Computed values

When a neutral Sr-site vacancy in SrRu2O6 [P-31m] (Sr-rich) is calculated with r²SCAN, the defect formation energy is 9.64 eV.
We ran r2SCAN with HSE06 band edges on Mg incorporated on the Ga sublattice in InGa7O12 [P-1] (site 2i at 0.28 0.04 0.04) (remark: further charges may be stable) and found that its transition level above valence band (0/-1) is 1.34 eV and its transition level below conduction band (0/-1) is 2.60 eV.
When Mg incorporated on the Li sublattice in lithium orthoantimonate (Li3SbO4) [P2/c] (site 2e at 0 0.07 0.25, in the growth that favours it most) is calculated with r2SCAN with HSE06 band edges, the formation energy with Fermi level at valence band top (charge +1) is -2.90 eV and the formation energy with Fermi level at valence band top (charge -1) is 6.27 eV.
When the (10-10) face of GdCuO2 [P6_3/mmc] (CuO2 termination above 2 Gd, from the bulk band edges) is calculated with r²SCAN, the ionization energy is 5.15 eV.
We ran r2SCAN with HSE06 band edges on a B-site vacancy in β-tin tetraborate (site 4b at 0.25 0.82 0.91, in the growth that favours it most) (remark: further charges may be stable) and found that its formation energy with Fermi level at valence band top (charge 0) is 4.98 eV, its formation energy with Fermi level at valence band top (charge -1) is 5.65 eV, its formation energy with Fermi level at valence band top (charge -2) is 6.68 eV and its formation energy with Fermi level at valence band top (charge -3) is 8.04 eV.
We ran r2SCAN+rVV10 on C4H8AgN3S [P2_1/m] and found that its exfoliation energy without relaxing the layer is 47.5 meV/Å², its layer spacing in the crystal is 7.36 Å and its shortest contact between layers is 2.17 Å.
When an O-site vacancy in dysprosia (Dy2O3) [P-3m1] (site 1a at 0 0 0, in the growth that favours it most) is calculated with r2SCAN with HSE06 band edges (remark: further charges may be stable), the formation energy with Fermi level in mid gap is -2.32 eV.
When Br vacancy in La2NBr2F [Ibam] is calculated with DD-RSH-CAM, the transition level above valence band (+1/0) is 3.69 eV, the transition level below conduction band (+1/0) is 0.86 eV, the transition level above valence band (0/-1) is 4.39 eV and the transition level below conduction band (0/-1) is 0.17 eV.
When a H interstitial defect in layered monoclinic germanium(IV) sulfide is calculated with r2SCAN+rVV10 with HSE06 band edges, the transition level above valence band (+1/-1) is 2.17 eV and the transition level below conduction band (+1/-1) is 1.30 eV.
When Y vacancy in Y3BiSe6 [P21/m] (site 2e at 0.34 0.25 0.92, in the growth that favours it most) is calculated with r2SCAN+rVV10 with HSE06 band edges (remark: further charges may be stable), the formation energy with Fermi level in mid gap is 0.83 eV.
We ran r2SCAN+rVV10 with HSE06 band edges on F incorporated on the S sublattice in BiIn3S4 [Cc] (site 4a at 0.37 0.22 0.07, in the growth that favours it most) and found that its formation energy with Fermi level in mid gap is -0.49 eV.
We ran r2SCAN+rVV10 on the (001) surface of BaAg4Te3 [P4/mmm] (ending in half a plane of Ba over Te) and found that its surface energy is 0.59 J/m2.
When a Cs-site vacancy in Cs2Sn(NH2)6 [P-3] (in equilibrium with the phases into which the crystal would decompose) is calculated with r2SCAN+rVV10 with HSE06 band edges (remark: further charges may be stable), the formation energy with Fermi level in mid gap is 1.99 eV.
We ran HSE06 on Cl incorporated on the O sublattice in K5Y2Si4O13F [P2_1/m] (site 2e at 0.72 0.25 0.49) and found that its transition level above valence band (+1/-1) is 4.77 eV and its transition level below conduction band (+1/-1) is 1.40 eV.
When V on Pt's site in BaPt2S3 [P41212] (in the growth that favours it most) is calculated with r2SCAN with HSE06 band edges (remark: further charges may be stable), the formation energy with Fermi level in mid gap is 1.59 eV.
We ran r²SCAN on the (001) surface of Ta3W [Immm] (ending in Ta over Ta) and found that its work function is 4.87 eV.
We ran r²SCAN on the (110) face of bismuth niobate (BiNbO4) [Cmc2_1] (O termination above Bi, O and O) and found that its outer atoms move out from slab middle (O) is -0.17 Å.
When a Ca-site vacancy in layered perovskite Ca3Ti2O7 (site 8b at 0.19 0.24 0.08) is calculated with r2SCAN with HSE06 band edges, the unpaired electrons (charge +3) is 1, the unpaired electrons (charge +2) is 0.00, the unpaired electrons (charge +1) is 1, the unpaired electrons (charge 0) is 0.00 and the unpaired electrons (charge -2) is 0.00.
When the (11-1) surface of Au2Sb3Xe2F19 [P-1] (ending in F over F and F, from the bulk band edges) is calculated with r2SCAN+rVV10, the electron affinity is 7.36 eV.
We ran HSE06 on a native O interstitial in cuspidine (Ca4Si2O7F2) and found that its transition level above valence band (+2/+1) is 0.56 eV, its transition level below conduction band (+2/+1) is 5.89 eV, its transition level above valence band (+1/0) is 0.94 eV, its transition level below conduction band (+1/0) is 5.51 eV, its transition level above valence band (0/-2) is 2.93 eV and its transition level below conduction band (0/-2) is 3.52 eV.
When Zr incorporated on the La sublattice in tetragonal lanthanum niobate is calculated with r2SCAN with HSE06 band edges (remark: further charges may be stable), the zero phonon line (hole capture at charge 0) is 4.63 eV, the relaxation energy (hole capture at charge 0) is 0.89 eV, the mean phonon energy (hole capture at charge 0) is 78 meV, the lower bound on the Huang Rhys factor (hole capture at charge 0) is 11.3, the classical barrier to nonradiative capture (hole capture at charge 0) is 3.96 eV and the emission peak if radiative (hole capture at charge 0) is 3.75 eV.
When the (110) face of AgMg2AlTe4 [I-42m] (Te termination above 2 Mg, from the bulk band edges) is calculated with HSE06, the electron affinity is 3.38 eV.
We ran HSE06 on the vacancy-vacancy pair (V_Zn–V_Te) in sphalerite zinc telluride and found that its metastable transition level above valence band (0/-1) is 2.13 eV, its metastable transition level below conduction band (0/-1) is 0.10 eV, its metastable transition level above valence band (-1/-2) is 1.04 eV and its metastable transition level below conduction band (-1/-2) is 1.19 eV.
When an O-site vacancy in Ba3Al(BO3)3 [R-3] (site 18f at 0.04 0.14 0.38, in the growth that favours it most) is calculated with r2SCAN with HSE06 band edges, the formation energy with Fermi level in mid gap is 0.96 eV.
When Mg incorporated on the Y sublattice in Y3ScO6 [Ia-3] is calculated with r2SCAN with HSE06 band edges (remark: further charges may be stable), the transition level above valence band (0/-1) is 1.17 eV and the transition level below conduction band (0/-1) is 4.20 eV.
When the dilute limit of Al doping in Y5Pd2In4 [Pbam] is calculated with r²SCAN (remark: it replaces In), the heat of solution at saturation is 0.29 eV and the change of volume is -4.7 Å³ per solute atom.
We ran r2SCAN with HSE06 band edges on a Sb-site vacancy in paracostibite (cobalt antimony sulfide) (in the growth that favours it most) (remark: further charges may be stable) and found that its formation energy with Fermi level in mid gap is 1.87 eV.
In experiments on Sr2GaTaO6 (I4/m), the volume is 12.27 Å³/atom (298 K, diffraction). When strontium gallium tantalate (Sr2GaTaO6) [I4/m] is calculated with r²SCAN, the volume is 12.3 Å³/atom.
We ran r2SCAN+rVV10 on RhS4 [P21/c] and found that its calculated layer band gap is 0.00 eV.
When the (100) face of Ba2BiIrO6 [P-1] (a half-occupied layer of Bi termination above O, from the bulk band edges) is calculated with HSE06, the electron affinity is 2.48 eV.
We ran DD-RSH-CAM on Cl incorporated on the O sublattice in orthorhombic barium germanate (site 4a at 0.24 0.62 0.68) and found that its transition level above valence band (+1/-1) is 5.23 eV and its transition level below conduction band (+1/-1) is 2.39 eV.
We ran r2SCAN+rVV10 with HSE06 band edges on Cl on O's site in CsAgO [I4/mmm] (in the growth that favours it most) and found that its formation energy with Fermi level in mid gap is 2.55 eV.